cubic LaAlO3 in Pm-3m, +3.38% shear strain between [001] and [110]; GGA-PBE (remark: without LO-TO splitting); highest zone-center phonon: 651 cm⁻¹
wurtzite cadmium telluride in P63mc, No. 186, +0.5% [1-100] uniaxial strain; GGA-PBE (remark: without LO-TO splitting); highest zone-center phonon: 138 cm⁻¹; vs measured: unstrained CdTe (F-43m): highest zone-centre phonon = 141 cm⁻¹ (Raman scattering)
NbTiCa2O6 in P4/mmm, No. 123; GGA-PBEsol (remark: without LO-TO splitting); highest zone-center phonon: 731 cm⁻¹
NiMoSi in F-43m, No. 216; GGA-PBEsol (remark: without LO-TO splitting); highest zone-center phonon: 300 cm⁻¹
Co2Cu3 in R-3m; EAM (force field) (remark: without LO-TO splitting); highest zone-center phonon: 283 cm⁻¹
IrNi3GeSi3 in Pm; PET-OMat-S (machine-learned potential) (remark: without LO-TO splitting); highest zone-center phonon: 412 cm⁻¹
ordered Ta0.5Nb0.5Co2 in F-43m, No. 216; PET-OMat-S (machine-learned potential) (remark: without LO-TO splitting); highest zone-center phonon: 357 cm⁻¹
Au5Sr in P6/mmm, No. 191, -1.5% [0001] uniaxial strain; PET-OMat-S (machine-learned potential) (remark: without LO-TO splitting); highest zone-center phonon: 159 cm⁻¹